NaCaIrH6 (F-43m): calculated and measured properties

### Lattice constant a
| source | value | notes |
|---|---|---|
| r²SCAN | 7.175 Å | calculated |
| measured | 7.23 Å | powder diffraction |